DFT results

Experimentally, SiO2 (P3121) has a volume of 12.58 Å³/atom (diffraction). With non-SCC DFTB (tight binding), we obtain for tetragonal SiO2 (silicon(IV) oxide) (I4_1/amd) a mean atomic volume of 8 Å³/atom.

With PBEsol, we obtain for monoclinic Au3 Sb1 Sn1 (P2/m) an electronic DOS in a window of about ±0.2 eV centered on the Fermi energy of 0.335 states/eV per atom.

Calculations on tetragonal Ba1 Bi4 Ca1 Pd4 (I4/mmm) with MS2 (remark: doubtful: it includes the strain energy of another functional's geometry) yield a heat of formation of -0.5 eV/atom.

Measurements on BaTiO3 (P4mm) find a smallest direct gap of 3.05 eV (298 K, optical absorption). Calculations on orthorhombic BaTiO3 (barium metatitanate) (Amm2) with PBE0 yield a calculated minimum direct band gap of 4.714 eV.

With r2SCAN, we obtain for cubic Cd1 Tm1 (Pm-3m) (constrained to the TmZn lattice) (remark: without LO-TO splitting) a top zone-centre optical mode of 145 cm-1.

Calculations on ScGaN2 (C2/m) with LDA yield a calculated E_gap of 1.4 eV.

Calculations on SbTaN2O (Fmmm) with PBE yield a heat of formation of -0.8 eV/atom.

With PBE, we obtain for triclinic Cu2 Li1 Na1 O4 (P-1) (under biaxial strain of +1% in the (010) plane) an energy difference ΔE with respect to the unstrained lattice of 0.588 meV per atom and a ⟨σ∥⟩ (tension positive) of 1.114 GPa.

With LDA, we obtain for orthorhombic Al8 Mo1 Ti3 (Amm2) ([100] axis strained uniaxially by +0.75%) a calculated E_gap of 0.0 eV.

With optB88-vdW, we obtain for D023 hafnium trialuminide a mean atomic volume of 17 Å³/atom.

With PBE, we obtain for orthorhombic Ba1 O6 Pb1 Zr2 (Pmm2) (under biaxial strain of -3% in the (010) plane) an a-axis lattice constant of 4.079 Å, a lattice parameter b of 8.574 Å, a lattice parameter c of 4.120 Å, a ρ_calc of 7.179 g/cm³, a mean nearest-neighbour distance of 2.177 Å and a d_min(Ba–first shell) of 2.866 Å.

In the lab, unstrained BN (hexagonal (α-BN), P63/mmc) shows a band gap of 6.0 eV (approximate). With HSE06@PBE, we obtain for h-boron nitride (P6_3/mmc) (under biaxial strain of +3% in the (0001) plane) a calculated E_gap of 4.6 eV.